Relaxed structures from a DFT study of interstitial Au in Ga2O3 (R-3c)

They can include metastable forms and reference structures, such as a clean host or a free molecule. Learned potentials proposed many of the starting structures, and made any amorphous part.

A periodic cell (AuGa32O48, charge +4, atomic moments summing to 0.9 μB), relaxed in r2SCAN with forces of up to 0.33 eV/Å left:
81
Lattice="-4.9855 -8.6352 0 -9.971 0 0 -4.9855 -2.8784 -8.9624" pbc="T T T"
Ga -14.931 -8.597 -8.69
Ga -10.007 -8.603 -8.694
Ga -12.467 -4.312 -8.687
Ga -7.485 -4.276 -8.43
O -9.037 -10.111 -7.986
O -16.72 -8.686 -7.975
O -11.63 -2.734 -7.973
O -14.012 -10.026 -7.801
O -11.713 -8.742 -7.836
O -9.24 -7.073 -7.791
O -14.229 -7.034 -7.82
O -11.49 -5.723 -7.826
O -6.467 -5.715 -7.781
O -9.227 -4.455 -7.761
O -14.174 -4.395 -7.805
O -6.748 -2.686 -7.792
Ga -7.485 -7.159 -7.142
Ga -12.478 -7.173 -7.035
Ga -9.963 -2.86 -7.016
Ga -5.009 -2.845 -7.026
Ga -17.451 -10.073 -6.908
Ga -12.467 -10.039 -6.429
Ga -14.939 -5.696 -6.427
Ga -10.029 -5.72 -6.415
O -8.316 -8.714 -5.676
O -10.715 -10.216 -5.582
O -15.86 -10.082 -5.602
O -13.173 -8.479 -5.592
O -15.935 -7.209 -5.596
O -10.972 -7.14 -5.585
O -13.241 -5.896 -5.593
O -8.217 -5.821 -5.615
O -10.74 -4.12 -5.566
O -5.723 -4.133 -5.597
O -13.309 -2.801 -5.618
O -8.504 -2.817 -5.587
Ga -14.846 -8.616 -4.789
Ga -10.094 -8.609 -4.813
Ga -12.475 -4.376 -4.803
Ga -7.47 -4.209 -4.755
Ga -2.514 -1.456 -4.49
Au -7.5 -7.148 -4.255
Ga -12.468 -7.155 -4.17
Ga -9.919 -2.895 -4.144
Ga -5.054 -2.891 -4.149
O -11.456 -8.608 -3.356
O -14.235 -7.318 -3.368
O -9.277 -7.317 -3.367
O -11.716 -5.559 -3.362
O -8.97 -4.306 -3.358
O -3.967 -4.258 -3.382
O -6.755 -2.935 -3.357
O -4.105 -1.358 -3.361
O -9.263 -1.267 -3.371
O -6.633 -8.724 -3.332
O -6.65 -5.412 -3.349
O -11.704 -2.817 -3.34
Ga -9.976 -5.688 -2.524
Ga -4.967 -5.713 -2.538
Ga -7.497 -1.404 -2.538
Ga -2.517 -1.432 -2.063
Ga -14.944 -8.597 -1.908
Ga -10.002 -8.603 -1.901
Ga -12.478 -4.298 -1.941
Ga -7.473 -4.272 -1.893
O -13.202 -8.763 -1.175
O -10.716 -7 -1.175
O -5.792 -7.046 -1.175
O -13.481 -5.725 -1.171
O -10.735 -4.375 -1.15
O -8.467 -5.727 -1.123
O -5.73 -4.415 -1.101
O -8.244 -2.708 -1.112
O -5.944 -1.436 -1.144
O -8.314 -8.733 -0.998
O -3.228 -2.792 -0.977
O -10.926 -1.352 -0.992
Ga -12.467 -7.164 -0.543
Ga -7.488 -7.145 -0.275
Ga -9.958 -2.852 -0.272
Ga -5.012 -2.862 -0.261

A periodic cell (AuGa76O114, charge +4, atomic moments summing to 0.9 μB), relaxed in r2SCAN with forces of up to 0.22 eV/Å left:
191
Lattice="7.4783 10.0743 4.4812 12.4638 -1.4392 -4.4812 -4.9855 11.5135 -4.4812" pbc="T T T"
O 8.232 8.507 -7.852
O 5.734 10.192 -7.832
O 8.456 11.504 -7.845
Ga 7.501 10.065 -7.016
Ga 7.474 7.225 -6.448
Ga 5.046 11.42 -6.378
Ga 9.949 11.508 -6.426
O 9.211 4.411 -5.583
O 11.481 5.74 -5.607
O 6.465 5.821 -5.61
O 9.204 7.046 -5.602
O 4.214 7.066 -5.596
O 1.731 8.786 -5.592
O 6.712 8.778 -5.609
O 11.705 8.75 -5.607
O 3.969 10.057 -5.557
O 8.988 10.061 -5.605
O 6.743 11.38 -5.59
O 11.679 11.368 -5.609
O 1.707 11.544 -5.599
O 4.118 12.979 -5.584
O 9.208 13.081 -5.598
O 6.48 14.37 -5.598
O 11.47 14.391 -5.623
O 9.216 15.698 -5.592
Ga 12.479 4.313 -4.775
Ga 7.462 4.448 -4.834
Ga 4.994 8.61 -4.759
Ga 9.961 8.621 -4.789
Ga 7.49 12.942 -4.754
Ga 12.421 12.954 -4.819
Ga 9.973 17.261 -4.773
Ga -0.009 8.614 -4.75
Ga 2.484 12.954 -4.315
Ga 12.488 1.437 -4.188
Ga 4.97 5.761 -4.192
Ga 9.995 5.759 -4.203
Ga 12.428 10.032 -4.19
Ga -2.501 10.07 -4.187
Ga 7.475 10.061 -4.183
Ga 5.022 14.424 -4.151
Ga 9.952 14.393 -4.186
Ga 12.468 18.687 -4.201
Ga 2.521 10.008 -4.124
O 10.709 1.271 -3.357
O 8.3 2.856 -3.367
O 6.021 4.294 -3.374
O 10.974 4.331 -3.368
O 8.243 5.585 -3.365
O 13.234 5.619 -3.356
O 0.767 7.333 -3.356
O 5.746 7.309 -3.357
O 10.731 7.319 -3.372
O -1.504 8.646 -3.354
O 8.46 8.622 -3.372
O 13.445 8.619 -3.353
O 5.739 9.932 -3.363
O 10.717 9.93 -3.355
O 0.767 9.973 -3.38
O -1.735 11.646 -3.39
O 8.219 11.635 -3.355
O 13.168 11.646 -3.428
O 5.935 12.94 -3.376
O 10.926 12.942 -3.369
O -1.772 14.257 -3.369
O 8.216 14.259 -3.36
O 13.179 14.295 -3.41
O 5.755 15.982 -3.368
O 10.713 15.951 -3.362
O 13.447 17.272 -3.376
O 10.744 18.538 -3.362
O 13.208 3.003 -3.346
O 3.26 5.607 -3.339
O 3.489 8.596 -3.337
O 0.926 13.006 -3.259
O 3.315 14.275 -3.257
O 15.709 15.97 -3.35
O 8.464 17.282 -3.342
O 8.42 -0.056 -3.222
O 3.222 11.581 -3.242
Ga 14.938 11.538 -2.916
Ga 12.45 15.852 -2.55
Ga 10.104 2.893 -2.542
Ga 14.945 2.876 -2.528
Ga 4.926 2.953 -2.545
Ga -2.493 7.219 -2.546
Ga 2.499 7.174 -2.514
Ga 7.478 7.209 -2.546
Ga 12.46 7.175 -2.54
Ga -0.034 11.497 -2.513
Ga 5.015 11.49 -2.503
Ga 9.948 11.494 -2.548
Ga 7.482 15.837 -2.526
Ga 2.499 15.862 -2.515
Ga 9.953 20.01 -2.524
Ga 7.519 1.391 -2.219
Ga 9.958 8.61 -1.967
Ga 14.977 8.573 -1.994
Ga 12.377 12.988 -2.011
Ga 17.51 13.001 -2.002
Ga 4.902 -0.059 -1.898
Ga 2.485 4.322 -1.941
Ga 12.491 4.326 -1.935
Ga 7.492 4.408 -1.919
Ga 0.001 8.616 -1.936
Ga 4.996 8.618 -1.93
Ga 7.489 12.955 -1.94
Ga 9.968 17.236 -1.934
Ga -0.01 17.275 -1.94
Ga 4.993 17.284 -1.945
Ga 2.496 12.946 -1.734
O 14.205 13.065 -1.414
O 14.077 10.188 -1.3
O 16.57 11.422 -1.291
O 6.664 2.799 -1.165
O 9.226 4.134 -1.151
O 4.275 1.591 -1.149
O 1.529 2.878 -1.123
O -0.747 4.18 -1.108
O 4.272 4.168 -1.121
O 1.748 5.878 -1.109
O 6.708 5.9 -1.119
O 11.713 5.873 -1.119
O 16.691 5.897 -1.128
O 4.006 7.188 -1.104
O 8.986 7.168 -1.144
O 13.976 7.2 -1.101
O 1.736 8.494 -1.119
O 6.736 8.5 -1.123
O 11.687 8.466 -1.122
O 16.668 8.538 -1.087
O 4.252 10.19 -1.111
O 9.24 10.193 -1.119
O 1.498 11.494 -1.081
O 6.51 11.514 -1.12
O 11.518 11.522 -1.106
O 4.252 12.819 -1.078
O 9.227 12.817 -1.126
O 1.73 14.535 -1.087
O 6.728 14.523 -1.129
O 11.699 14.534 -1.112
O 8.985 15.828 -1.109
O 4.005 15.859 -1.125
O 6.724 17.137 -1.114
O 1.734 17.15 -1.137
O 4.222 18.843 -1.125
O 6.485 20.111 -1.112
Ga 2.488 1.431 -0.3
Ga 4.985 5.767 -0.273
Ga 9.979 5.755 -0.299
Ga 2.511 10.039 -0.32
Ga 12.37 10.013 -0.317
Ga 17.554 10.022 -0.29
Ga 7.495 10.066 -0.308
Ga 5.005 14.428 -0.329
Ga 9.963 14.392 -0.292
Ga 2.489 18.724 -0.309
Au 14.959 11.538 -0.155
Ga 4.921 2.888 0.336
Ga 2.502 7.182 0.305
Ga 7.486 7.195 0.291
Ga 12.464 7.181 0.298
Ga 5.032 11.506 0.302
Ga 9.958 11.523 0.277
Ga 7.49 15.837 0.3
Ga 2.472 15.883 0.289
O 5.77 4.416 1.092
O 3.484 5.738 1.12
O 8.47 5.748 1.091
O 5.754 7.051 1.124
O 10.731 7.074 1.117
O 3.268 8.758 1.124
O 8.243 8.763 1.106
O 13.223 8.812 1.13
O 5.978 10.07 1.129
O 10.986 10.097 1.129
O 3.259 11.364 1.075
O 8.241 11.38 1.11
O 13.331 11.484 1.093
O 5.761 13.091 1.123
O 10.718 13.079 1.112
O 3.504 14.427 1.055
O 8.464 14.396 1.122
O 5.746 15.721 1.116
Ga 5.012 8.623 1.939
Ga 9.954 8.621 1.939
Ga 7.5 12.949 1.94
Ga 7.499 10.069 2.513
O 9.237 9.943 3.338
O 6.493 8.653 3.356
O 6.769 11.637 3.36

A periodic cell (AuGa76O114, charge +4, atomic moments summing to 0.9 μB), relaxed in r2SCAN with forces of up to 0.17 eV/Å left:
191
Lattice="7.4783 10.0743 4.4812 12.4638 -1.4392 -4.4812 -4.9855 11.5135 -4.4812" pbc="T T T"
O 5.864 10.101 -7.857
O 8.253 8.655 -7.833
O 8.32 11.396 -7.82
Ga 7.454 10.047 -6.547
Ga 7.46 7.131 -6.392
Ga 10.028 11.526 -6.366
Ga 4.929 11.551 -6.355
O 9.208 4.455 -5.603
O 6.485 5.726 -5.599
O 11.47 5.781 -5.6
O 4.235 7.059 -5.615
O 9.205 7.093 -5.619
O 1.745 8.77 -5.601
O 11.702 8.778 -5.62
O 4.032 10.056 -5.618
O 1.752 11.385 -5.609
O 11.737 11.389 -5.599
O 4.209 13.112 -5.594
O 9.184 13.068 -5.635
O 6.495 14.391 -5.624
O 11.483 14.381 -5.609
O 9.225 15.697 -5.578
O 6.736 8.681 -5.488
O 9.027 10.124 -5.495
O 6.646 11.4 -5.506
Ga 7.473 4.303 -4.762
Ga 12.477 4.416 -4.751
Ga 0.02 8.634 -4.785
Ga 2.474 12.965 -4.763
Ga 7.471 12.982 -4.755
Ga 12.482 12.959 -4.764
Ga 9.963 17.262 -4.775
Ga 4.957 8.607 -4.743
Ga 9.996 8.622 -4.748
Au 12.432 1.46 -4.265
Ga 4.982 5.747 -4.183
Ga 9.962 5.753 -4.175
Ga -2.417 10.025 -4.155
Ga 2.481 10.084 -4.18
Ga 12.474 10.076 -4.183
Ga 4.977 14.403 -4.169
Ga 9.981 14.402 -4.173
Ga 12.394 18.631 -4.159
Ga 7.48 10.073 -3.934
O 8.49 -0.019 -3.356
O 10.657 1.285 -3.355
O 8.231 3.002 -3.354
O 5.962 4.314 -3.354
O 10.958 4.313 -3.373
O 3.245 5.638 -3.367
O 8.228 5.614 -3.368
O 13.227 5.665 -3.359
O 0.755 7.338 -3.365
O 5.721 7.312 -3.35
O 10.728 7.322 -3.363
O -1.501 8.609 -3.353
O 3.465 8.644 -3.367
O 13.445 8.642 -3.358
O 10.744 9.937 -3.357
O 0.737 9.956 -3.379
O 13.219 11.644 -3.352
O -1.774 11.66 -3.367
O 3.238 11.652 -3.372
O 0.966 12.96 -3.36
O 5.965 12.972 -3.356
O 10.961 12.958 -3.374
O -1.782 14.238 -3.37
O 3.244 14.26 -3.351
O 8.238 14.269 -3.367
O 13.231 14.262 -3.358
O 5.746 15.958 -3.357
O 10.745 15.969 -3.366
O 15.72 15.984 -3.362
O 8.468 17.27 -3.357
O 13.488 17.272 -3.372
O 13.296 3.177 -3.339
O 8.471 8.613 -3.321
O 5.719 9.946 -3.32
O 8.248 11.668 -3.329
O 10.707 18.578 -3.349
Ga 4.984 2.884 -2.535
Ga 9.952 2.931 -2.503
Ga 14.995 2.893 -2.505
Ga -2.484 7.186 -2.516
Ga 2.482 7.212 -2.541
Ga 7.462 7.159 -2.545
Ga 12.467 7.209 -2.53
Ga 0.01 11.518 -2.529
Ga 4.959 11.544 -2.546
Ga 10.012 11.519 -2.55
Ga 14.942 11.499 -2.534
Ga 2.498 15.823 -2.536
Ga 7.482 15.843 -2.541
Ga 12.463 15.818 -2.53
Ga 9.957 20.139 -2.517
Ga 5.006 -0.003 -1.964
Ga 2.516 4.373 -1.972
Ga 14.939 8.623 -1.956
Ga 17.398 12.964 -1.971
Ga 0.005 17.26 -1.957
Ga 7.464 4.311 -1.936
Ga 12.468 4.339 -1.91
Ga 0.006 8.649 -1.949
Ga 4.948 8.63 -1.936
Ga 9.993 8.603 -1.938
Ga 2.484 12.957 -1.939
Ga 7.494 12.989 -1.949
Ga 12.48 12.953 -1.941
Ga 4.992 17.263 -1.947
Ga 9.97 17.261 -1.94
O 6.712 8.48 -1.164
O 9.241 10.206 -1.165
O 6.489 11.539 -1.158
O 4.262 1.563 -1.13
O 1.505 2.846 -1.134
O 6.485 2.883 -1.114
O -0.74 4.22 -1.145
O 4.213 4.182 -1.103
O 9.206 4.194 -1.112
O 1.73 5.898 -1.126
O 6.713 5.88 -1.113
O 11.709 5.894 -1.119
O 16.727 5.891 -1.114
O 3.994 7.194 -1.11
O 8.992 7.172 -1.129
O 13.983 7.191 -1.112
O 16.704 8.444 -1.113
O 1.734 8.509 -1.131
O 11.716 8.501 -1.108
O 4.209 10.215 -1.131
O 14.225 10.194 -1.1
O 1.512 11.515 -1.121
O 11.497 11.511 -1.115
O 16.471 11.524 -1.118
O 4.228 12.829 -1.115
O 9.231 12.834 -1.126
O 14.21 12.811 -1.115
O 1.746 14.522 -1.113
O 6.727 14.527 -1.102
O 11.713 14.512 -1.119
O 4.008 15.846 -1.1
O 8.987 15.831 -1.125
O 1.728 17.107 -1.127
O 6.722 17.15 -1.116
O 4.24 18.876 -1.102
O 6.467 20.174 -1.113
Ga 7.478 10.07 -0.56
Ga 2.603 1.44 -0.304
Ga 4.977 5.756 -0.296
Ga 9.977 5.752 -0.291
Ga 2.478 10.074 -0.302
Ga 12.479 10.066 -0.3
Ga 17.318 10.052 -0.329
Ga 4.986 14.401 -0.311
Ga 9.982 14.403 -0.317
Ga 2.51 18.6 -0.32
Ga 2.473 21.525 -0.012
Ga 4.999 2.899 0.305
Ga 2.493 7.197 0.29
Ga 7.487 7.159 0.266
Ga 12.479 7.187 0.293
Ga 4.95 11.511 0.259
Ga 10.011 11.522 0.257
Ga 14.935 11.525 0.309
Ga 2.499 15.803 0.303
Ga 7.48 15.859 0.28
O 8.322 8.737 1.005
O 5.921 10.007 0.997
O 8.225 11.433 1.006
O 5.743 4.456 1.123
O 3.493 5.773 1.129
O 8.467 5.759 1.142
O 10.748 7.04 1.125
O 5.772 7.084 1.142
O 3.226 8.765 1.115
O 13.213 8.766 1.129
O 10.926 10.081 1.144
O 3.254 11.375 1.141
O 13.21 11.38 1.12
O 5.737 13.049 1.143
O 3.481 14.375 1.122
O 8.477 14.428 1.119
O 5.754 15.68 1.145
O 10.707 13.082 1.15
Ga 7.496 12.997 1.782
Ga 4.931 8.614 1.908
Ga 10.019 8.588 1.915
Ga 7.483 10.038 2.055
O 6.647 8.66 3.349
O 6.632 11.387 3.295
O 9.074 10.043 3.369

A periodic cell (AuGa76O114, charge +1), relaxed in r2SCAN:
191
Lattice="7.4783 10.0743 4.4812 12.4638 -1.4392 -4.4812 -4.9855 11.5135 -4.4812" pbc="T T T"
O 8.229 8.504 -7.846
O 5.729 10.203 -7.844
O 8.463 11.475 -7.848
Ga 7.454 10.06 -7.017
Ga 9.982 14.128 -6.589
Ga 7.472 7.204 -6.429
Ga 9.979 11.379 -6.413
Ga 4.967 11.514 -6.428
O 9.221 4.452 -5.602
O 6.499 5.756 -5.605
O 11.433 5.848 -5.648
O 4.233 7.07 -5.613
O 9.19 7.068 -5.598
O 1.727 8.784 -5.632
O 6.707 8.762 -5.599
O 11.706 8.777 -5.601
O 8.967 10.02 -5.593
O 3.991 10.079 -5.615
O 1.727 11.396 -5.61
O 6.71 11.375 -5.609
O 11.715 11.374 -5.578
O 4.215 13.083 -5.603
O 6.461 14.383 -5.553
O 9.211 15.647 -5.56
O 11.529 14.409 -5.533
O 9.246 12.905 -5.416
Ga 12.331 4.416 -4.899
Ga 7.479 4.312 -4.784
Ga -0.012 8.643 -4.816
Ga 4.969 8.643 -4.791
Ga 9.974 8.61 -4.771
Ga 12.496 12.933 -4.75
Ga 2.488 12.96 -4.783
Ga 9.98 17.26 -4.785
Ga 7.437 12.921 -4.743
Ga 12.386 1.359 -4.185
Ga 4.998 5.76 -4.204
Ga 9.924 5.775 -4.186
Ga -2.504 10.071 -4.203
Ga 2.482 10.096 -4.212
Ga 7.467 10.051 -4.18
Ga 12.452 10.07 -4.185
Ga 4.978 14.391 -4.186
Ga 12.462 18.712 -4.181
Ga 9.969 14.391 -3.973
O 8.436 -0.008 -3.372
O 10.663 1.288 -3.363
O 8.235 3.014 -3.372
O 5.968 4.319 -3.379
O 10.96 4.329 -3.396
O 3.243 5.632 -3.441
O 8.216 5.635 -3.362
O 13.231 5.608 -3.433
O 5.726 7.329 -3.362
O 10.724 7.317 -3.365
O 0.743 7.382 -3.447
O -1.523 8.649 -3.388
O 8.458 8.625 -3.352
O 13.448 8.632 -3.373
O 3.458 8.654 -3.395
O 5.725 9.947 -3.369
O 10.718 9.935 -3.363
O 0.756 9.971 -3.371
O -1.727 11.608 -3.357
O 13.224 11.637 -3.36
O 3.243 11.653 -3.369
O 0.991 12.972 -3.37
O 3.246 14.28 -3.368
O 13.236 14.255 -3.361
O 5.734 15.966 -3.375
O 15.711 15.969 -3.363
O 8.464 17.264 -3.389
O 13.449 17.274 -3.361
O 10.719 18.58 -3.371
O 8.197 11.614 -3.332
O 5.952 12.948 -3.35
O 10.97 12.936 -3.323
O -1.685 14.159 -3.279
O 8.209 14.257 -3.336
O 10.746 15.975 -3.344
O 13.027 2.735 -3.06
Ga -2.502 7.215 -2.558
Ga 2.48 7.218 -2.61
Ga 9.957 20.151 -2.553
Ga 5.017 2.876 -2.542
Ga 9.965 2.88 -2.536
Ga 7.463 7.208 -2.534
Ga 12.459 7.185 -2.544
Ga 0.02 11.537 -2.544
Ga 4.97 11.512 -2.537
Ga 9.948 11.489 -2.546
Ga 14.964 11.529 -2.539
Ga 2.493 15.844 -2.541
Ga 12.495 15.828 -2.538
Ga 7.455 15.853 -2.542
Ga 2.501 4.274 -2.194
Ga 4.984 0.018 -1.955
Ga 7.485 4.327 -1.96
Ga -0.001 8.687 -1.997
Ga 4.977 8.653 -1.97
Ga 2.505 12.98 -1.959
Ga 17.442 12.955 -1.954
Ga 4.974 17.276 -1.958
Ga 9.98 17.299 -1.954
Ga 12.45 4.279 -1.939
Ga 9.973 8.632 -1.945
Ga 14.958 8.649 -1.946
Ga 7.452 12.949 -1.927
Ga 12.471 12.926 -1.935
Ga 0.04 17.298 -1.926
O 1.487 5.905 -1.523
O 1.525 2.859 -1.166
O 4.252 4.231 -1.157
O 3.954 7.216 -1.166
O 13.987 7.169 -1.161
O 9.218 12.809 -1.162
O 11.718 14.516 -1.155
O 8.988 15.848 -1.164
O 4.23 1.591 -1.12
O 6.502 2.895 -1.126
O -0.754 4.186 -1.105
O 9.219 4.196 -1.145
O 6.746 5.903 -1.134
O 11.72 5.867 -1.149
O 16.714 5.899 -1.097
O 9.003 7.196 -1.118
O 6.716 8.519 -1.137
O 11.715 8.491 -1.134
O 16.691 8.51 -1.121
O 1.737 8.554 -1.13
O 4.227 10.219 -1.133
O 9.215 10.199 -1.121
O 14.2 10.207 -1.132
O 6.486 11.519 -1.106
O 11.485 11.492 -1.125
O 16.464 11.518 -1.128
O 1.508 11.552 -1.136
O 4.231 12.835 -1.124
O 14.203 12.819 -1.122
O 1.741 14.535 -1.125
O 6.71 14.534 -1.13
O 4.006 15.841 -1.119
O 6.711 17.144 -1.149
O 1.753 17.153 -1.113
O 4.228 18.848 -1.137
O 6.501 20.161 -1.141
Ga 9.967 14.393 -0.417
Ga 2.5 1.428 -0.286
Ga 9.983 5.748 -0.303
Ga 5.046 5.84 -0.307
Ga 7.473 10.08 -0.3
Ga 12.47 10.063 -0.303
Ga 17.416 10.065 -0.298
Ga 2.495 10.162 -0.314
Ga 4.984 14.404 -0.3
Ga 2.499 18.728 -0.294
Ga 4.999 2.897 0.29
Au 2.231 4.869 0.262
Ga 7.54 7.224 0.293
Ga 12.47 7.191 0.281
Ga 2.526 7.429 0.296
Ga 4.991 11.528 0.296
Ga 9.978 11.498 0.273
Ga 14.958 11.514 0.292
Ga 2.503 15.843 0.291
Ga 7.481 15.841 0.28
O 8.449 14.323 0.993
O 5.734 4.472 1.122
O 8.471 5.756 1.115
O 3.698 6.089 1.125
O 5.854 7.133 1.132
O 10.736 7.065 1.101
O 8.266 8.794 1.113
O 13.22 8.762 1.092
O 3.303 8.881 1.131
O 5.985 10.101 1.123
O 10.964 10.08 1.115
O 3.249 11.424 1.103
O 8.248 11.391 1.114
O 13.228 11.382 1.119
O 5.738 13.096 1.126
O 10.772 13.068 1.059
O 3.481 14.407 1.118
O 5.759 15.712 1.129
Ga 9.994 8.638 1.933
Ga 7.47 12.945 1.928
Ga 5.035 8.656 1.957
Ga 7.502 10.082 2.528
O 6.513 8.662 3.372
O 9.227 9.947 3.361
O 6.71 11.645 3.359

A periodic cell (AuGa76O114, charge -1), relaxed in r2SCAN with forces of up to 0.11 eV/Å left:
191
Lattice="7.4783 10.0743 4.4812 12.4638 -1.4392 -4.4812 -4.9855 11.5135 -4.4812" pbc="T T T"
O 8.228 8.513 -7.836
O 5.74 10.203 -7.829
O 8.468 11.488 -7.842
Ga 7.474 10.077 -7.005
Ga 10.029 14.33 -6.778
Ga 7.468 7.213 -6.417
Ga 4.983 11.524 -6.419
Ga 9.971 11.487 -6.416
O 1.748 8.827 -5.664
O 9.216 4.455 -5.609
O 6.501 5.76 -5.596
O 11.405 5.893 -5.63
O 4.24 7.079 -5.602
O 9.174 7.087 -5.583
O 6.711 8.779 -5.595
O 11.705 8.792 -5.604
O 4.01 10.094 -5.594
O 8.987 10.064 -5.596
O 1.742 11.412 -5.612
O 6.731 11.4 -5.606
O 11.723 11.389 -5.591
O 4.227 13.086 -5.601
O 6.447 14.422 -5.53
O 11.533 14.4 -5.51
O 9.229 15.696 -5.546
O 9.3 13.011 -5.443
Ga 12.323 4.402 -5.027
Ga -0.027 8.664 -4.908
Ga 7.486 4.315 -4.775
Ga 9.973 8.633 -4.775
Ga 4.973 8.65 -4.77
Ga 2.507 12.962 -4.772
Ga 7.486 12.974 -4.781
Ga 9.982 17.276 -4.755
Ga 12.494 12.94 -4.749
Ga 5 5.763 -4.194
Ga 9.942 5.782 -4.173
Ga -2.504 10.094 -4.191
Ga 2.474 10.096 -4.198
Ga 7.47 10.077 -4.181
Ga 12.467 10.068 -4.195
Ga 5.001 14.395 -4.173
Ga 12.472 18.713 -4.168
Ga 12.416 1.406 -4.149
Ga 9.981 14.387 -4.071
O 0.754 7.603 -3.574
O 8.448 -0.005 -3.367
O 10.676 1.293 -3.357
O 8.243 3.015 -3.371
O 5.983 4.323 -3.377
O 10.959 4.318 -3.415
O 3.258 5.638 -3.439
O 8.221 5.64 -3.356
O 5.734 7.331 -3.358
O 3.459 8.65 -3.37
O 8.449 8.643 -3.354
O 13.448 8.638 -3.361
O -1.553 8.679 -3.378
O 5.733 9.943 -3.361
O 10.73 9.942 -3.37
O 0.751 10.062 -3.371
O 8.219 11.63 -3.359
O 13.235 11.634 -3.36
O -1.736 11.653 -3.36
O 3.253 11.652 -3.359
O 5.966 12.936 -3.359
O 1.005 12.995 -3.355
O 3.274 14.266 -3.351
O 15.718 15.966 -3.355
O 10.737 18.588 -3.351
O 13.186 5.678 -3.301
O 10.706 7.34 -3.349
O 10.99 12.94 -3.321
O -1.699 14.244 -3.304
O 8.233 14.277 -3.324
O 13.257 14.258 -3.348
O 5.731 15.97 -3.349
O 10.743 15.964 -3.318
O 8.466 17.268 -3.342
O 13.46 17.273 -3.345
O 13.084 2.697 -2.92
Ga 2.437 7.227 -2.576
Ga 9.963 11.493 -2.562
Ga 5.031 2.881 -2.523
Ga 9.975 2.894 -2.527
Ga -2.5 7.229 -2.549
Ga 7.467 7.211 -2.527
Ga 12.445 7.219 -2.511
Ga 4.985 11.508 -2.538
Ga 14.965 11.506 -2.535
Ga 0.008 11.58 -2.538
Ga 2.518 15.825 -2.531
Ga 7.452 15.847 -2.461
Ga 12.492 15.825 -2.533
Ga 9.967 20.16 -2.548
Ga 2.478 4.265 -2.282
O 1.081 5.919 -2.096
Ga 4.997 0.027 -1.956
Ga 12.463 4.31 -1.974
Ga -0.002 8.721 -2.049
Ga 17.418 12.939 -1.956
Ga 7.457 12.95 -1.953
Ga 7.48 4.335 -1.942
Ga 4.968 8.62 -1.943
Ga 9.963 8.628 -1.946
Ga 14.959 8.64 -1.94
Ga 12.479 12.922 -1.94
Ga 2.516 12.964 -1.942
Ga 0.07 17.294 -1.863
Ga 4.977 17.273 -1.947
Ga 9.98 17.299 -1.937
O 1.497 2.768 -1.189
O 9.242 12.771 -1.202
O 11.73 14.513 -1.15
O 6.691 17.156 -1.154
O 4.242 1.574 -1.111
O 6.539 2.874 -1.132
O -0.809 4.124 -1.118
O 4.321 4.175 -1.134
O 9.209 4.204 -1.135
O 6.723 5.902 -1.115
O 11.706 5.875 -1.103
O 16.732 5.917 -1.052
O 3.969 7.186 -1.122
O 8.991 7.192 -1.116
O 13.991 7.205 -1.096
O 1.711 8.492 -1.126
O 6.715 8.513 -1.13
O 11.706 8.501 -1.127
O 16.696 8.51 -1.12
O 4.219 10.198 -1.123
O 9.215 10.186 -1.127
O 14.201 10.203 -1.123
O 1.525 11.535 -1.11
O 6.493 11.503 -1.121
O 11.5 11.482 -1.129
O 16.453 11.5 -1.122
O 4.243 12.829 -1.117
O 14.209 12.819 -1.119
O 1.757 14.524 -1.106
O 6.729 14.516 -1.137
O 4.016 15.828 -1.101
O 8.99 15.869 -1.091
O 1.781 17.149 -1.094
O 4.23 18.848 -1.127
O 6.493 20.186 -1.146
Ga 9.966 14.366 -0.472
Ga 2.506 1.423 -0.289
Ga 9.98 5.748 -0.285
Ga 2.479 10.082 -0.308
Ga 7.475 10.068 -0.297
Ga 12.472 10.061 -0.295
Ga 17.432 10.064 -0.29
Ga 5.041 14.403 -0.299
Ga 2.515 18.725 -0.277
Ga 4.997 5.782 -0.246
Au 2.013 4.935 -0.102
Ga 5.006 2.908 0.293
Ga 7.506 7.198 0.291
Ga 12.469 7.181 0.301
Ga 4.977 11.51 0.284
Ga 9.976 11.494 0.262
Ga 14.965 11.517 0.297
Ga 2.521 15.828 0.302
Ga 2.5 7.266 0.396
Ga 7.616 15.864 0.531
O 8.464 14.126 0.875
O 10.806 13.049 1.044
O 5.789 4.448 1.136
O 8.47 5.755 1.127
O 5.813 7.112 1.133
O 10.729 7.083 1.108
O 3.271 8.804 1.14
O 8.247 8.762 1.117
O 13.212 8.773 1.109
O 5.967 10.08 1.12
O 10.957 10.082 1.114
O 8.242 11.335 1.1
O 3.248 11.387 1.116
O 13.234 11.387 1.119
O 5.729 13.07 1.117
O 3.493 14.391 1.127
O 5.79 15.717 1.143
O 3.668 5.879 1.332
Ga 9.978 8.643 1.934
Ga 7.45 12.883 1.934
Ga 5.014 8.64 1.963
Ga 7.49 10.06 2.532
O 6.515 8.643 3.377
O 9.221 9.93 3.362
O 6.706 11.612 3.369
